Simulation summary

compound, space group, measured, theory, remark, mean atomic volume [Å3/atom]
Ti3Fe2Ga, P4/mmm, -, r²SCAN, -, 14
Bi2Te3-type In2Te3, -, In2Te3 (F-43m): volume 35.18 Å³/atom (diffraction), r2SCAN+D3(BJ), -, 31
SrTaNO2, "I4cm, #108", -, MACE-MPA-0+D3(BJ) (machine-learned potential), -, 13
Ir3PtGa4, P4/mmm, -, r²SCAN, -, 14
HfV6Sn6, P6/mmm, -, PBEsol, -, 18
CsRbScAgF6, "R3, #146", -, BEEF-vdW, doubtful, 19
La4SbSe2S, "Fmmm, #69", -, PET-MAD-S 1.6 (machine-learned potential), -, 29
ordered Al0.5In0.5P0.25As0.25Sb0.5, "Amm2, #38", -, HSE06, -, 28
ordered Ba0.5Sr0.5S6, "C2, #5", -, HSE06, -, 30
ordered Zr0.5Ti0.5O2, "Pmn2_1, #31", -, PBEsol, -, 13
Se, Pm-3m, Se (P21/c): volume 30.13 Å³/atom (diffraction), WC, -, 22
ZrTeSe4, "P2/m, #10", -, SevenNet-0+D3(BJ) (machine-learned potential), -, 26